Computed values

GGA-PBEsol gives rutile RuO2 (remark: without LO-TO splitting) a highest zone-center phonon frequency of 716 cm⁻¹. Experimentally, it has a highest zone-centre phonon of 716 cm⁻¹ (rutile, single crystal, B2g, highest of Raman-active modes only, Raman scattering).
PET-MAD-S 1.6+D3(BJ) (machine-learned potential) gives cinnabar-type HgSe (P3221) (remark: without LO-TO splitting) a highest zone-center phonon frequency of 226 cm⁻¹. Experiment gives HgSe (F-43m) a highest zone-centre phonon of 133 cm⁻¹ (90 K, Raman scattering).
WC predicts that AlB2 (P6/mmm) (+2.25% biaxial strain in the (10-10) plane) (remark: without LO-TO splitting) has a highest zone-center phonon frequency of 992 cm⁻¹. Measurements on unstrained AlB2 (hexagonal AlB2-type, P6/mmm) find a highest zone-centre phonon of 980 cm⁻¹ (Raman scattering).
MACE-MPA-0 (machine-learned potential) predicts that SrCaNi5Zn5 intermetallic (Cmm2) (remark: without LO-TO splitting) has a highest zone-center phonon frequency of 242 cm⁻¹.
PET-OMat-S (machine-learned potential) gives Hf6C5N (C2/m) (remark: without LO-TO splitting) a highest zone-center phonon frequency of 682 cm⁻¹.
GGA-PBEsol gives the titanium niobium carbide TiNbC2 (R-3m) (remark: without LO-TO splitting) a highest zone-center phonon frequency of 712 cm⁻¹.
r²SCAN+rVV10 predicts that 1T-TaS2 (remark: without LO-TO splitting) has a highest zone-center phonon frequency of 379 cm⁻¹. When TaS2 (2H, P63/mmc) is measured, the highest zone-centre phonon is 404 cm⁻¹ (single crystal, 300 K, Raman spectroscopy).
PET-OMAD-S (machine-learned potential) gives the molybdenum zirconium nitride MoZr5N6 (P-6m2) (remark: without LO-TO splitting) a highest zone-center phonon frequency of 624 cm⁻¹.
PET-OMat-S (machine-learned potential) gives KNaInHg intermetallic (P4/nmm) (remark: without LO-TO splitting) a highest zone-center phonon frequency of 142 cm⁻¹.
GGA-PBE predicts that the barium tin fluoride BaSnF6 (R-3) (remark: without LO-TO splitting) has a highest zone-center phonon frequency of 558 cm⁻¹.
PET-OMAD-S (machine-learned potential) gives Ga5InP2As4 (Pm) (remark: without LO-TO splitting) a highest zone-center phonon frequency of 347 cm⁻¹.
PBE+D3(BJ) gives CuBr-IV ((001)-plane biaxial strain: +0.75%) (remark: doubtful: the cell may not be fully relaxed; without LO-TO splitting) a highest zone-center phonon frequency of 169 cm⁻¹. When unstrained CuBr (F-43m) is measured, the highest zone-centre phonon is 135 cm⁻¹ (77 K, inelastic neutron scattering).